formula; symmetry; system; theory; remark; result; expt.
AgGa; Cmmm; -; CHGNet 0.3.0 (machine-learned potential); -; volume 18.1 Å³ per atom; AgGa (Pm-3m): volume 15.94 Å³/atom (diffraction)
H₂InCrO₄; No. 6; -; MACE-MPA-0 (machine-learned potential); -; lowest optical phonon at the zone centre (negative if imaginary) 148.4 cm⁻¹; -
Mn2SnS4; Cmmm; +2.4% biaxial strain in the (001) plane; DFT-PBE; -; largest spin moment on one atom 4.036 μB; -
Co₃Pd₂Ni₂; No. 160; -; MACE-MPA-0 (machine-learned potential); -; volume 12.4 Å³ per atom; -
ZrSiO4; I41/amd; +3% biaxial strain in the (100) plane; DFT-PBE; -; "hole mass (harmonic mean over directions) 2.424 m_e; energy relative to the unstrained cell 27.98 meV/atom; mean in-plane stress, positive in tension 12.62 GPa"; -
Zr₂W₂C₃; No. 160; ε_biax = +0.5% in the (0001) plane; WC; -; density of states within about 0.2 eV of the Fermi level 0.456 states/eV per atom; -
chromium sulfide bromide (CrSBr); -; 2D slab, uniaxial strain of -1.2% in the sheet plane, transverse to the shortest primitive vector; PBEsol+U; -; largest spin moment on one atom 3.033 μB; -
GaBN₂; No. 156; -; PET-OMAD-S (machine-learned potential); -; volume 8.6 Å³ per atom; -
PbZnTe₂; No. 156; -; rev-vdW-DF2; -; formation energy -0.26 eV per atom; -
Sr₂ZrTiO₆; No. 38; -; DFT-PBE; doubtful; hole mass (harmonic mean over directions) 1.376 m_e; -
CoAgAl; No. 156; ε_biax = +0.8% in the (0001) plane; DFT-r2SCAN; -; volume 14.5 Å³ per atom; -
bcc Fe; Im-3m; +3% biaxial strain in the (001) plane; DFT-PBEsol; -; "density of states within about 0.2 eV of the Fermi level 1.011 states/eV per atom; mean Fermi velocity 3.731 10⁵ m/s; spin polarisation near the Fermi level 41.79 %; largest spin moment on one atom 2.260 μB"; unstrained Fe (Im-3m): ordered moment 2.18 μB (for Fe, spin moment, 3d plus 4s, neutron diffraction)
2H-SiC; P63mc; started as wurtzite; DFT-PBE; -; energy relative to the P63mc structure 3.55 meV/atom; -
LuAl₃; No. 194; -; DFT-PBEsol; -; "density 5.855 g/cm³; mean distance to the nearest neighbour 2.826 Å; lattice constant a 6.049 Å; lattice constant c 4.581 Å; mean distance from the Lu site to its 12 nearest neighbours 2.998 Å"; -
MnFePt3Ni3; P-4m2; -; DFT-PBE; -; formation energy -0.24 eV per atom; -
Ta₂Nb₃CN₄; No. 38; -; PET-OMat-S (machine-learned potential); -; formation energy -1.00 eV per atom; -
wurtzite zinc sulfide; No. 186; +1.5% axial strain in the [11̄00] direction; DFT (LDA); -; electron effective mass 0.17 electron masses; unstrained ZnS (P63mc): electron mass 0.28 m_e (experimental value quoted from Madelung's 1992 compilation)
Hf2S3O; P21; -1.6% biaxial strain in the (100) plane; DFT-PBE; -; volume 18.9 Å³ per atom; -
CoPdSbAs; No. 25; ε_biax = -2.4% in the (001) plane; PET-OMAD-S (machine-learned potential); -; "energy relative to the unstrained cell 9.950 meV/atom; mean in-plane stress, positive in tension -3.979 GPa"; -
strontium titanate (SrTiO₃); No. 38; -; DFT (LDA); -; computed smallest direct gap 2.205 eV; SrTiO3 (cubic perovskite): smallest direct gap 3.75 eV (Γ-Γ)
InAlO₃; No. 12; uniaxially strained by +4.5% along [001], zero transverse strain; DFT-PBEsol; -; computed band gap 2.08 eV; -
Ge₅Si₇; No. 8; ε_biax = -1% in the (001) plane; GLLB-SC; -; computed smallest direct gap 1.036 eV; -
PbSrZr2O6; P4/mmm; -; DFT-PBEsol; -; volume 14.1 Å³ per atom; -
SiGe; Pmma; -0.8% uniaxial strain along [001]; PET-MAD-S 1.6 (machine-learned potential); -; volume 21.3 Å³ per atom; -
Sn₂Si₅Ge; No. 156; +0.5% axial strain in the [112̄0] direction; DFT-PBE; -; density of states within about 0.2 eV of the Fermi level 0.061 states/eV per atom; -
Cr₆GaBi; No. 187; -; DFT-PBE; -; "density 8.790 g/cm³; mean distance to the nearest neighbour 2.485 Å; lattice constant a 5.508 Å; lattice constant c 4.248 Å; mean distance from the Cr site to its 12 nearest neighbours 2.687 Å"; -
Pb₃VO₄F; No. 140; -; PBE+U; -; largest spin moment on one atom 1.840 μB; -
Cd₄Zn₂SSe₅; No. 156; (0001) in-plane biaxial strain of -1.5%, no out-of-plane cell relaxation; DFT-PBEsol; -; computed band gap 0.61 eV; -
2H-AgNiO2; P63/mmc; -; RPBE; -; "density of states within about 0.2 eV of the Fermi level 0.495 states/eV per atom; spin polarisation near the Fermi level 84.38 %; largest spin moment on one atom 0.785 μB"; AgNiO2 (2H delafossite, charge-ordered tripled cell, P6322): ordered moment 1.552 μB (for Ni, 4 K, neutron powder diffraction)
SnSiO4; P21; -1.5% biaxial strain in the (010) plane, other dimensions held; PBE0@PBE; doubtful: the step to a band edge, which was taken from another method's bands, may not hold here; computed band gap 4.96 eV; -
Ag3Zn; Pm-3m; -; DFT-PBEsol; -; bulk modulus 116 GPa; -
BaMn₂Sb₂O₇; No. 5; -; PBE+U; -; formation energy -2.06 eV per atom; -